DFT results

DFT (LDA) run on Hf3InO [Cmcm] finished: calculated bandgap = 0.0 eV
DFT-r2SCAN run on Cu5Sn [C2/m] finished: calculated bandgap = 0.0 eV [experimental value: Cu5Sn (phase not stated): band gap 0 eV (metallic, no gap)]
HSE06+D3 run on C3H5N9 [P-1], ε_biax = -1% in the (001) plane finished: calculated bandgap = 4.6 eV
HISS run on Co2Pd2Fe [I4mm] finished: calculated bandgap = 0.0 eV
DFT-HSE06 run on chalcopyrite AgAlS2 finished: calculated bandgap = 3.2 eV [experimental value: band gap 3.13 eV (single crystal, room-temperature gap)]
HSEsol run on BaPd2Sb2 [I4/mmm], +3.6% [100] uniaxial strain finished: calculated bandgap = 0.0 eV
DFT-PBEsol run on BaMg2Au3 [P4/mmm] finished: calculated bandgap = 0.0 eV
M06-SX run on SrMoS4 [I4_1/amd], ε_biax = +3% in the (001) plane finished: calculated bandgap = 2.2 eV
DFT-HSE06 run on γ-Li3PO4, ε_biax = +1% in the (010) plane finished: calculated bandgap = 7.8 eV [experimental value: unstrained Li3PO4 (Pnma): optical gap 8.16 eV (single crystal, 293 K, optical absorption edge at K = 100 cm-1)]
DFT-r2SCAN run on HgIn4P4Se [R3m], on the lattice of HgIn4P4S finished: calculated bandgap = 0.8 eV
SCAN0 run on Ba2PbMnO6 [P-3m1], up-up-down magnetic order finished: calculated bandgap = 4.1 eV
DFT (LDA) run on AgGe2Te3 [C2/c], ε_biax = +2% in the (010) plane finished: calculated bandgap = 0.0 eV
DFT-HSE06 run on Co4Ag [R-3m], in the unit cell of Co4Cu finished: calculated bandgap = 0.0 eV
evGW0@r²SCAN run on K2TaNbO6 [P4/mmm] finished: calculated bandgap = 2.9 eV [experimental value: KTa0.5Nb0.5O3 (alloy): band gap 3.6 eV]
DFT-HSE06 run on LiBi4Sb3O14 [C2/c] finished: calculated bandgap = 3.6 eV
DFT-HSE06 run on Sc2AlBN4 [Pm], in the unit cell of Ga2AlBN4 finished: calculated bandgap = 3.2 eV
r²SCAN+rVV10 run on Zr3Ni2Si3Ge [Cm] finished: calculated bandgap = 0.0 eV
DFT-HSE06 run on Ge2Bi2S5 [P3m1], P3m1 atomic arrangement with 21% mixed pairs finished: calculated bandgap = 0.0 eV
ωB97X run on hexagonal LiO, ε_biax = -4.5% in the (10-10) plane finished: calculated bandgap = 10.5 eV [experimental value: unstrained LiO (P63/mmc): optical gap 3.0 eV (powder, 295 K, UV/Vis diffuse reflectance)]
OFR2 run on InRu2P [Cmcm], in the unit cell of MgRu2P finished: calculated bandgap = 0.0 eV
DFT-r2SCAN run on C31H16Br2N9 [P-1], under 1.5 GPa pressure (remark: doubtful: the gap is so narrow that the bands may be crossed or inverted) finished: calculated bandgap = 0.1 eV
DFT-r2SCAN run on IrCoNi2Al4 [I4mm] finished: calculated bandgap = 0.0 eV
DFT-HSE06 run on FePb2C6N6 [P-3] finished: calculated bandgap = 4.8 eV
ωB97X run on PbO [P6_3mc] finished: calculated bandgap = 6.4 eV [experimental value: PbO (phase not stated): band gap 1.9 eV (298 K)]
rSCAN run on NbSi [P6_3/mmc] finished: calculated bandgap = 0.0 eV
HSE06@PBE run on Mg6SSe2Te3 [Pm] finished: calculated bandgap = 2.7 eV
DFT-HSE06 run on Ni4SnSb [P4mm], sheared by +3% between the [001] and [110] axes finished: calculated bandgap = 0.0 eV
DFT-HSE06 run on AgZnGaS3 [Cm], ε_biax = -1% in the (001) plane finished: calculated bandgap = 2.0 eV
r²SCAN-L run on MnCoNi2Al4 [P4/mmm] finished: calculated bandgap = 0.0 eV
DFT-PBEsol run on Au2CuGa [P4/mmm] finished: calculated bandgap = 0.0 eV
evGW@r²SCAN run on Cs2TeO3 [P321] finished: calculated bandgap = 6.3 eV
HSE12 run on Au4AgGa [Cmmm] (remark: doubtful: it relaxed to a cell whose proportions differ from the given one's by over 8%) finished: calculated bandgap = 0.0 eV